Computed values

Formula  Space group  System  Method  Cell volume per atom [Å³ per atom]  lab value
Ti2CdSi  Pmmm  -  DFT (PBEsol)  16  -
cubic Ti (titanium)  Im-3m  -  GFN1-xTB (tight binding)  18  volume 17.68 Å³/atom (298 K, diffraction)
tetragonal ordered Hf0.4Zr0.6S2  I4/mmm  -  DFT (PBE)  20  -
anti-CdI2-type dititanium monoxide  -  biaxially strained by +1.5% in the (0001) plane  DFT (PBEsol)  12  -
trigonal TaWS4 (tantalum tungsten sulfide)  P-3m1  biaxially strained by +1.2% in the (0001) plane  PBE+D3(BJ)  18  -
trigonal ordered In0.25Ga0.75N  P3m1  biaxially strained by +1% in the (0001) plane  DFT (PBE)  13  -
Hf2ZrGeO8  Amm2  -  DFT-LDA  10  -
rock-salt AgCl  Fm-3m  -0.75% uniaxial strain along [110]  PBEsol+D3  20  unstrained AgCl (Fm-3m): volume 21.33 Å³/atom (diffraction)
B2 LuAu  -  biaxially strained by -2% in the (111) plane  PET-OMat-S (machine-learned potential)  21  unstrained LuAu (Pm-3m): volume 21.35 Å³/atom (diffraction)
zircon-type scandium(III) phosphate  -  uniaxially strained by -0.75% along [110]  PET-OMat-S (machine-learned potential)  11  unstrained ScPO4 (I41/amd): volume 10.43 Å³/atom (diffraction)
Zn8Se7Te  R3m  -  Stillinger-Weber (force field)  24  -
orthorhombic ordered Sn0.1Ge0.9  Imm2  -  CHGNet 0.3.0 (machine-learned potential)  25  -
monoclinic SiO2 (silicon(IV) oxide)  C2  biaxially strained by +1% in the (001) plane  DFT (PBE)  18  unstrained SiO2 (P3221): volume 12.55 Å³/atom (diffraction)
CuPt-ordered GaSb0.5As0.5  R3m  -  PET-MAD-S 1.6 (machine-learned potential)  26  -
monoclinic Sc3In2AlN6 (scandium indium aluminum nitride)  C2/m  biaxially strained by -1.6% in the (001) plane  DFT (PBEsol)  11  -
orthorhombic Hf2CN  Pmmn  biaxially strained by -1.6% in the (100) plane  DFT (PBE)  12  -
face-centered cubic molybdenum  -  -  DFT (PBEsol)  16  Mo (Im-3m): volume 15.58 Å³/atom (diffraction)
orthorhombic Fe-Pt-Sn compound Fe9PtSn2  Cmmm  -  MACE-MPA-0 (machine-learned potential)  14  -
CaTaSbO6  F-43m  -  MACE-MPA-0+D3(BJ) (machine-learned potential)  14  -
rock-salt potassium fluoride  -  -  r2SCAN meta-GGA  19  volume 19.11 Å³/atom (diffraction)
monoclinic Mo2SSe2Te  Pm  uniaxially strained by -1% along [010]  PET-OMat-S+D3(BJ) (machine-learned potential)  20  -
orthorhombic WCr2Si6 (tungsten chromium silicide)  C222  biaxially strained by -1% in the (001) plane  MACE-MPA-0+D3(BJ) (machine-learned potential)  12  -
CuTe  P63/mmc  -  MACE-MPA-0 (machine-learned potential)  26  CuTe (Pmmn): volume 22.45 Å³/atom (diffraction)
hexagonal Co-Ag-Au compound Co2AgAu  P-6m2  uniaxially strained by +1.5% along [1-100]  MACE-MPA-0 (machine-learned potential)  15  -